DFT results

Task: estimate the PBEsol result for ordered Si₀.₅Ge₀.₅ (space group C2/c).
Answer: E_form 0.1 eV per atom

Q: What does MACE-MPA-0 (machine-learned potential) give for Zr3CN2 (space group C2/m) (remark: without LO-TO splitting)?
A: The highest optical phonon frequency at Γ is 538 1/cm.

Q: What does PBE give for BaFeSi (space group P2₁/c)?
A: The atomic volume is 26 Å³ per atom.

Task: estimate the MACE-MPA-0 (machine-learned potential) result for BaMgOS (space group Cmcm).
Answer: B_0 54 GPa

Task: estimate the PBE result for Si2SbAsTe5 (space group P3m1) (remark: doubtful: it includes the strain energy of another functional's geometry).
Answer: E_form 0.1 eV per atom

Q: What does PBE give for ordered AlP₀.₇₅As₀.₂₅ (space group R3m) (-3% [11̄00] uniaxial strain)?
A: The unit cell dimension a is 3.855 Å, the unit-cell parameter c is 38.72 Å, the crystal density is 2.703 g/cm³, the average nearest-neighbor distance is 2.377 Å, the shortest P–X distance (X in the first shell) is 2.370 Å and the longest P bond length in the first coordination shell is 2.392 Å.

Q: What does r2SCAN give for Ga₃As₂Sb (space group I4̄m2)?
A: The B_0 is 65 GPa.

Task: estimate the LDA result for Zr₃Si₅C₈ (space group P4̄) (under biaxial strain of +1% in the (100) plane).
Answer: unit-cell parameter c 9.033 Å, crystal density 4.352 g/cm³, average nearest-neighbor distance 1.944 Å, shortest C–X distance (X in the first shell) 1.890 Å, longest C bond length in the first coordination shell 2.153 Å and lattice strain Δd/d_0 of the (100) planes -1.156 %

Task: estimate the r²SCAN+D3(BJ) result for SnGeSSe3 (space group P3m1) (+2% uniaxial strain along [1-100], other dimensions held).
Answer: average nearest-neighbor distance 2.595 Å, shortest Sn–X distance (X in the first shell) 2.580 Å and longest Sn bond length in the first coordination shell 2.688 Å

Q: What does PET-MAD-S 1.6 (machine-learned potential) give for Zr₃Si₃N₈ (space group R3)?
A: The Voigt–Reuss–Hill shear modulus is 85.51 GPa, the VRH-averaged elastic modulus E is 219.2 GPa, the elastic stiffness constant C11 is 281.2 GPa, the elastic stiffness constant C12 is 107.8 GPa, the elastic stiffness constant C13 is 90.66 GPa and the elastic stiffness constant C33 is 371.2 GPa.

Task: estimate the PBEsol result for Hf₃Nb₃C₄ (space group P3m1).
Answer: atomic volume 14 Å³ per atom

Experiment gives Si3N4 (amorphous) an electron mass of 0.5 m_e (film, approximate value).
Task: estimate the PBE result for beta-silicon nitride (-3% strain along the [11̄00] axis, no transverse cell relaxation).
Answer: electron band mass 0.50 mₑ

Task: estimate the PBEsol result for La3Au (space group P63/mmc).
Answer: unit cell dimension a 7.143 Å, unit-cell parameter c 5.107 Å, crystal density 9.030 g/cm³ and average nearest-neighbor distance 3.188 Å

Q: What does PBE give for ordered Sn₀.₅Ge₀.₅ (space group F4̄3m) (under biaxial strain of -1% in the (110) plane)?
A: The atomic volume is 30 Å³ per atom.

Task: estimate the MACE-MPA-0 (machine-learned potential) result for RuNiAl₂ (space group P4/mmm) ([100]–[001] shear strain: +3%).
Answer: energy relative to the unstrained structure 3.651 meV per atom and shear stress 3.021 GPa

Q: What does GLLB-SC give for a nanosheet of ordered InSe₀.₅S₀.₅ (biaxially strained in plane by +1.2%)?
A: The computed minimum direct band gap is 2.906 eV.

Q: What does MS2 give for rhombohedral bismuth (space group R3̄m)?
A: The density of states within about 0.4 eV of the Fermi energy is 0.203 states/eV per atom.

Q: What does r2SCAN give for C₇Si₅ (space group C2)?
A: The lowest optical-branch frequency at the BZ center (negative for an imaginary mode) is 291.2 1/cm.

Task: estimate the PBEsol result for La₂YLuO₆ (space group P3m1) (under biaxial strain of -2% in the (0001) plane).
Answer: computed minimum direct band gap 3.541 eV

Q: What does PBE give for CaTaNb₂O₆ (space group Amm2)?
A: The density of states within about 0.2 eV of the Fermi energy is 0.320 states/eV per atom.

Q: What does PBEsol give for ScTlMo₂O₈ (space group P3̄m1) (-1.2% [0001] uniaxial strain)?
A: The computed energy band gap is 3.4 eV.

Q: What does LDA give for Al₃PAs₂ (space group P3m1)?
A: The B_0 is 79 GPa.

In the lab, Ag2Te (P21/c) shows a band gap of 0.02 eV.
Q: What does r2SCAN give for antifluorite Ag2Te (space group Fm-3m)?
A: The computed energy band gap is 0.0 eV.

As measured, unstrained SiO2 (quartz, P3121) has a band gap of 9.0 eV (approximate).
Q: What does PBEsol give for alpha-quartz SiO2 (space group P3221) (+1% biaxial strain in the (0001) plane, other dimensions held)?
A: The computed energy band gap is 5.7 eV.

Q: What does vdW-DF-cx give for MnZnO2 (space group P-6m2) (remark: not the ground state)?
A: The net spin moment is 1.2 μ_B/atom.

Task: estimate the PBE result for antifluorite magnesium plumbide (+3% [001] uniaxial strain).
Answer: density of states within about 0.2 eV of the Fermi energy 0.118 states/eV per atom, energy relative to the unstrained structure 3.487 meV per atom and stress along the uniaxial loading direction (positive for tension) 1.323 GPa

Q: What does PBEsol give for FeCo₂Mn (space group Pmmm)?
A: The atomic volume is 10 Å³ per atom.

Measurements on HgSe (F-43m) find a volume of 27.98 Å³/atom (diffraction).
Task: estimate the SCAN result for wurtzite mercuric selenide (space group P6₃mc).
Answer: atomic volume 29 Å³ per atom

Task: estimate the HSE03 result for YCrAsS (space group P4/nmm).
Answer: computed energy band gap 0.0 eV

Task: estimate the PET-MAD-S 1.6 (machine-learned potential) result for Hf₃NbTi₂C₆ (space group C2/m) (under biaxial strain of +1% in the (001) plane).
Answer: atomic volume 12 Å³ per atom

When BN (hexagonal, AA' stacking, P63/mmc) is measured, the highest zone-centre phonon is 1366 cm⁻¹ (Raman spectroscopy).
Task: estimate the PBE result for wurtzite boron nitride (remark: without LO-TO splitting).
Answer: highest optical phonon frequency at Γ 1116 1/cm

Task: estimate the PBE result for HfTi₂Ni₃Sn₃ (space group Imm2).
Answer: computed energy band gap 0.4 eV